Computed values

At the PET-OMAD-S (machine-learned potential) level, Sn3VN (space group C2/m) (remark: doubtful: the cells may differ in a second way, such as a distortion that only some of them made, so their differences needn't come from the stated change) shows a volume per atom of 21 Å3/atom.
According to r2SCAN+D4, triclinic C6H8F4Hg2N2 (space group P-1, no. 2) has a formation energy from the elements of -0.5 eV atom⁻¹.
At the r2SCAN level, rhombohedral Mg2LaTaO6 (space group R-3, no. 148) shows a GH of 82.18 GPa, a Hill Young's modulus EH of 210.8 GPa, an elastic tensor component C11 of 284.4 GPa, an elastic tensor component C12 of 115.2 GPa and an elastic tensor component C13 of 94.10 GPa.
According to rev-vdW-DF2, tetragonal vanadium pentafluoride (space group P4/n, no. 85) has a volume per atom of 14 Å3/atom. In the lab, VF5 (Pnma) shows a volume of 14.16 Å³/atom (diffraction).
At the PBEsol level, rhombohedral Li2AgAsI6 (space group R-3, no. 148) (at 6 GPa) shows an electron effective mass of 0.32 m0.
At the r2SCAN level, PbHgSTe (space group I-4m2) shows a N(E) within ~0.2 eV of EF of 0.264 states/eV per atom.
At the r2SCAN+D3(BJ) level, hexagonal hafnium diselenide (space group P6_3/mmc, no. 194) shows a formation energy from the elements of -1.4 eV atom⁻¹.
At the PBEsol level, tetragonal ordered Rb0.5K0.5P3 (space group I422, no. 97) shows a volume per atom of 31 Å3/atom.
According to DD-r2SCANH, rhombohedral carbon oxysulfide (space group R3m, no. 160) (+1% biaxial strain in the (10-10) plane) has a computed band-gap energy of 8.6 eV.
At the PET-OMat-S (machine-learned potential) level, Mn2FePtNi2 (space group P3m1) shows a GH of 34.75 GPa, a Hill Young's modulus EH of 95.95 GPa, an elastic tensor component C11 of 240.6 GPa, an elastic tensor component C12 of 107.5 GPa, an elastic tensor component C13 of 59.14 GPa and an elastic tensor component C33 of 274.0 GPa.
At the HSE06 level, Pb3Mg2Se2Te3 (space group R3m) shows a computed band-gap energy of 1.0 eV.
According to PBEsol, MgLuCu2 (space group Amm2) has a volume per atom of 18 Å3/atom.